Lattice constant a: calculated and measured

Cs2IrF6 (P-3m1). Measurements give 6.24 Å (hexagonal, X-ray powder diffraction). Calculations give 6.185 Å with PBEsol.

hcp Mg (P63/mmc). In the lab it is 3.21 Å (hcp, 298 K), 3.209 Å (hP2, 298 K) and 3.209 Å (hcp, powder, 300 K, X-ray diffraction). Calculations give 3.174 Å with r²SCAN, 3.177 Å with PBEsol, 3.197 Å with PBE0, 3.213 Å with HSE06 and 3.2 Å with r2SCANh.

CrCo2Al (Fm-3m). Experiment gives 5.73 Å (L21 full Heusler), 5.727 Å (Heusler) and 5.7 Å (L21). Calculations give 5.665 Å with r²SCAN and 5.636 Å with PBEsol.

BaPd2As2 (P4/mmm). In the lab it is 4.346 Å (CeMg2Si2 type). Calculations give 4.375 Å with r²SCAN, 4.328 Å with PBEsol and 4.412 Å with PBE.

CaPd5 (P6/mmm). Measurements give 5.147 Å (diffraction). Calculations give 5.207 Å with LDA, 5.256 Å with PBEsol and 5.344 Å with PBE.

Sr2TiO3F2 (P4/nmm). Experiment gives 3.805 Å (295 K, powder XRD). Calculations give 3.773 Å with HSE06 and 3.778 Å with r²SCAN.

Rb2ThF6 (P-62m). Experiment gives 6.85 Å (hexagonal). Calculations give 6.853 Å with r²SCAN.

KNaNbOF5 (P4/nmm). Measurements give 5.914 Å (single crystal, 100 K, single-crystal X-ray diffraction). Calculations give 5.9 Å with r²SCAN.